At the GGA-PBEsol level, orthorhombic Hf2Nb3 [Fmmm] shows a D(E) averaged from about 0.2 eV below to about 0.2 eV above E_F of 1.590 states/eV per atom. At the PW91 level, Hf2Zr2CN2 [R3m] (+1.5% biaxial strain in the (0001) plane, other dimensions held) shows a D(E) averaged from about 0.2 eV below to about 0.2 eV above E_F of 0.446 states/eV per atom. According to r²SCAN, TiPt3Al2 [P-3m1] has a D(E) averaged from about 0.2 eV below to about 0.2 eV above E_F of 0.493 states/eV per atom. At the GGA-PBE level, Hg2SeTe [R-3m] (on the lattice of Cd2SeTe) shows a D(E) averaged from about 0.2 eV below to about 0.2 eV above E_F of 0.602 states/eV per atom and a mean magnitude of the group velocity on the Fermi surface of 5.996 10⁵ m/s. At the GGA-PBEsol level, orthorhombic SrTaP2Cl [Ima2] shows a D(E) averaged from about 0.2 eV below to about 0.2 eV above E_F of 0.186 states/eV per atom. At the DFT-LDA level, hexagonal WZrS2Te2 [P-6m2] (at the lattice parameters of WMoS2Te2) shows a D(E) averaged from about 0.2 eV below to about 0.2 eV above E_F of 0.574 states/eV per atom. At the PW91 level, rhombohedral Co2Ni2Al3 [R-3m] ((0001) plane strained biaxially by -1.2%) shows a D(E) averaged from about 0.2 eV below to about 0.2 eV above E_F of 1.071 states/eV per atom, a spin polarisation in the vicinity of the Fermi level of -45.80 % and a largest local spin magnetic moment μ_spin of 1.172 Bohr magnetons. According to WC, tetragonal CuO [P42/mmc] has a D(E) averaged from about 0.2 eV below to about 0.2 eV above E_F of 0.533 states/eV per atom and a mean magnitude of the group velocity on the Fermi surface of 3.108 10⁵ m/s. At the GGA-PBEsol level, tetragonal Bi2Pd [I4/mmm] shows a D(E) averaged from about 0.2 eV below to about 0.2 eV above E_F of 0.412 states/eV per atom and a mean magnitude of the group velocity on the Fermi surface of 8.641 10⁵ m/s. At the WC+SOC level, tetragonal La2Ag4TlCd [P4/mmm] shows a D(E) averaged from about 0.2 eV below to about 0.2 eV above E_F of 0.695 states/eV per atom. According to GGA-PBEsol, monoclinic Fe2CoCu [P2/m] (at the lattice parameters of Fe2CoPd) has a D(E) averaged from about 0.2 eV below to about 0.2 eV above E_F of 0.962 states/eV per atom, a mean magnitude of the group velocity on the Fermi surface of 2.783 10⁵ m/s, a spin polarisation in the vicinity of the Fermi level of -61.66 % and a largest local spin magnetic moment μ_spin of 2.715 Bohr magnetons. At the WC level, hexagonal MgZn3B [P6/mmm] (at a pressure of 6 GPa) shows a D(E) averaged from about 0.2 eV below to about 0.2 eV above E_F of 0.305 states/eV per atom. At the rev-vdW-DF2 level, orthorhombic WNbO4 [Cmmm] ((001) in-plane biaxial strain of +4.5%, no out-of-plane cell relaxation) shows a D(E) averaged from about 0.2 eV below to about 0.2 eV above E_F of 0.544 states/eV per atom, a strain energy E_s of 84.61 meV/atom and a ⟨σ_∥⟩ (tension positive) of 23.51 GPa. According to GGA-PBE, tetragonal Fe2CoNi [P4/mmm] has a D(E) averaged from about 0.2 eV below to about 0.2 eV above E_F of 1.221 states/eV per atom, a spin polarisation in the vicinity of the Fermi level of -75.41 %, a largest local spin magnetic moment μ_spin of 2.760 Bohr magnetons, a polarization-averaged intraband plasma energy of 6.047 eV, a Drude plasma frequency for light polarized in the basal plane of 6.077 eV and an ω_p ∥ c of 5.987 eV. At the r2SCAN+rVV10 level, orthorhombic PtPd2Ni3Si3 [Amm2] ([010], [001] shear strain component = +2.25%) shows a D(E) averaged from about 0.2 eV below to about 0.2 eV above E_F of 0.238 states/eV per atom. According to revTPSS, tetragonal GeBiAsTe4 [I-4m2] (remark: doubtful) has a D(E) averaged from about 0.2 eV below to about 0.2 eV above E_F of 0.288 states/eV per atom. At the PBE+D3(BJ) level, hexagonal GaTe [P63/mmc] shows a D(E) averaged from about 0.2 eV below to about 0.2 eV above E_F of 0.016 states/eV per atom. According to GGA-PBE, cubic Ru3HgC [Pm-3m] (ε_[110] = -2%, uniaxial) has a D(E) averaged from about 0.2 eV below to about 0.2 eV above E_F of 1.282 states/eV per atom, a strain energy E_s of 4.299 meV/atom and a uniaxial stress (+ tensile, − compressive) of -5.266 GPa. According to GGA-PBEsol, tetragonal CoNiSi4 [P4/mmm] (at a pressure of 3 GPa) has a D(E) averaged from about 0.2 eV below to about 0.2 eV above E_F of 0.180 states/eV per atom. According to PW91, fcc Ir [Fm-3m] has a D(E) averaged from about 0.2 eV below to about 0.2 eV above E_F of 0.959 states/eV per atom, a mean magnitude of the group velocity on the Fermi surface of 7.690 10⁵ m/s, a VRH shear modulus G of 205.7 GPa, an isotropic Young's modulus in the Voigt–Reuss–Hill (VRH) scheme of 514.0 GPa, a C11 of 546.5 GPa and a C12 of 239.3 GPa. In the lab, Ir (Fm-3m) shows a shear modulus of 214 GPa, a Young's modulus of 528 GPa, a C11 of 580 GPa (fcc, 298 K) and a C12 of 249 GPa (fcc). At the DFT-LDA level, orthorhombic TaW3Si3Ge [Pmm2] ((100) plane strained biaxially by -1.6%) shows a D(E) averaged from about 0.2 eV below to about 0.2 eV above E_F of 0.544 states/eV per atom. At the GGA-PBEsol level, Co2ZrSi6 [P-3m1] shows a D(E) averaged from about 0.2 eV below to about 0.2 eV above E_F of 0.299 states/eV per atom. According to LAK, trigonal Ag3In [P-3m1] (remark: doubtful) has a D(E) averaged from about 0.2 eV below to about 0.2 eV above E_F of 0.285 states/eV per atom and a mean magnitude of the group velocity on the Fermi surface of 11.97 10⁵ m/s. According to RPBE+SOC, orthorhombic HfSnSe4 [Cmmm] has a D(E) averaged from about 0.2 eV below to about 0.2 eV above E_F of 0.194 states/eV per atom.